Formula  Space group  Case  Theory  Remark  Result  experiment
cadmium rhodium fluoride CdRhF₆  R3̄, No. 148  -  r2SCAN  -  energy of formation -2.0 eV per atom  -
GaAl5PAs5  P3m1  -2.4% biaxial strain in the (0001) plane  SCAN  -  energy relative to the unstrained cell 15.53 meV/atom; mean in-plane stress, positive in tension -4.754 GPa  -
CoAgNi4Ga2  I4/mmm  -  r²SCAN+rVV10  -  density of states within about 0.4 eV of the Fermi level 0.534 states/eV per atom; spin polarisation near the Fermi level -38.37 %; largest spin moment on one atom 1.986 μB; energy of mixing from CoNi2Ga and AgNi2Ga in the P4/mmm structure 26.87 meV/atom  -
TaMo₂SiC₄  P3m1, No. 156  -  SevenNet-l3i5 (machine-learned potential)  doubtful: it relaxed to a cell whose proportions differ from the given one's by over 8%  energy of formation 0.2 eV per atom  -
Pt₃Pd intermetallic  I4/mmm, No. 139  +3% biaxial strain in the (001) plane, other dimensions held  HSE06  -  calculated band gap 0.0 eV  -
Sc₄As₃Sb  Cmmm, No. 65  -  HSE06  -  density of states within about 0.2 eV of the Fermi level 0.087 states/eV per atom  -
AlZn₃ intermetallic  Pm3̄m, No. 221  on the lattice of AlPd3  vdW-DF-cx  -  lowest optical phonon at the zone centre (negative if imaginary) 112.5 cm⁻¹  -
lithium aluminum sulfide LiAlS₂  I4̄2d, No. 122  -  r2SCAN  -  static permittivity 6  -
BaSrZn₂SiAl  P3m1, No. 156  -  WC  -  volume 26 Å³ per atom  -
Mg₅Se₂Te₃  I4̄m2, No. 119  +0.8% uniaxial strain along [001]  HSEsol  -  calculated smallest direct gap 2.892 eV  -
Rb₃K₃Hg₃Te₂Se  Imm2, No. 44  -  r2SCAN  -  mean distance from Se to its 8 nearest neighbours 3.493 Å  -
Ba₂LaSbO₆  Fm3̄m, No. 225  -  HSE06+BSE  doubtful  binding energy of the lowest direct exciton 0.811 eV; refractive index at 589 nm with excitons 2.071  -
HfZn2Si  P4/mmm  -  PBEsol  -  energy of formation -0.4 eV per atom  -
Zr₃Au₆Fe₂Co intermetallic  C2/m, No. 12  -  LDA  doubtful: it includes the strain energy of another functional's geometry  energy of formation -0.3 eV per atom  -
MgCN₂  R3̄m, No. 166  +2.25% biaxial strain in the (0001) plane  HSE06  -  lattice constant a 3.344 Å; lattice constant c 14.01 Å; density 2.363 g/cm³; mean distance to the nearest neighbour 1.474 Å; shortest distance from N to its first shell of neighbours 1.223 Å; longest distance from N to its first shell of neighbours 1.223 Å  unstrained MgCN2 (R-3m): a = 3.273, c = 14.128 Å (powder X-ray diffraction)
TiCuAl4  Amm2  -  PBEsol  -  lowest optical phonon at the zone centre (negative if imaginary) 125.1 cm⁻¹  -
half-Heusler HfPtGe  F-43m  +1.2% uniaxial strain along [001]  optB88-vdW  -  volume 20 Å³ per atom  -
ZrIrLiAl  F-43m  on the lattice of ZrIrCuAl  PBEsol  -  mean distance to the nearest neighbour 2.710 Å; mean distance from the Li site to its 8 nearest neighbours 2.710 Å  -
2H delafossite InCuO₂  -  -  PBEsol  -  mean lattice thermal conductivity at 300 K 25.06 W/(m K); lattice thermal conductivity across the c axis at 300 K 20.93 W/(m K); lattice thermal conductivity along the c axis at 300 K 33.31 W/(m K); mean lattice thermal conductivity at 300 K with a single isotope of each element 25.61 W/(m K)  -
WAl₂Cu intermetallic  P4/mmm, No. 123  -  PBEsol  -  lowest optical phonon at the zone centre (negative if imaginary) 93.29 cm⁻¹  -
lithium zirconium ruthenium phosphide LiZrRuP  F4̄3m, No. 216  -  PBEsol  -  energy of formation -0.7 eV per atom  -
MnNiIrPt intermetallic  Pmmm, No. 47  on the lattice of VNiIrPt  HISS  doubtful  lowest optical phonon at the zone centre (negative if imaginary) 122.2 cm⁻¹  -
KAlPH  P63mc  on the lattice of RbAlPH  HSE06  -  calculated band gap 3.1 eV  -
ScAlO3  P21/m  -1.5% biaxial strain in the (100) plane  HSE06+BSE  -  binding energy of the lowest direct exciton 1.353 eV; energy of the lowest bright exciton 5.696 eV; refractive index at 589 nm with excitons 1.917  -
CuAg₂Al intermetallic  I4/mmm, No. 139  -  HSE06  doubtful: it relaxed to a cell whose proportions differ from the given one's by over 8%  volume 15 Å³ per atom  -
La3GaC  Pm-3m  -  optPBE-vdW  -  volume 28 Å³ per atom  -
LaY4Si2O12  C2/m  -  r2SCAN  -  density 5.163 g/cm³; mean distance to the nearest neighbour 2.015 Å; lattice constant a 12.26 Å; lattice constant b 5.587 Å; lattice constant c 7.292 Å; β of the conventional cell 106.9 °  -
BaMgAu₂ intermetallic  R3̄m, No. 166  -  r²SCAN+SOC  -  volume 27 Å³ per atom  -
barium strontium zinc oxide BaSrZn₃O₅  Amm2, No. 38  -  vdW-DF3-opt2  -  volume 15 Å³ per atom  -
potassium rubidium zinc selenide KRbZnSe₂  Ima2, No. 46  -  r²SCAN0+SOC  -  calculated band gap 4.0 eV  -
barium strontium calcium selenide BaSr₂CaSe₄  P2/m, No. 10  -  r2SCAN  -  volume 31 Å³ per atom  -
HfZr₂Co₃Zn₃In₃  Imm2, No. 44  +0.5% biaxial strain in the (001) plane  PBEsol  without LO-TO splitting  top optical phonon 231 cm⁻¹  -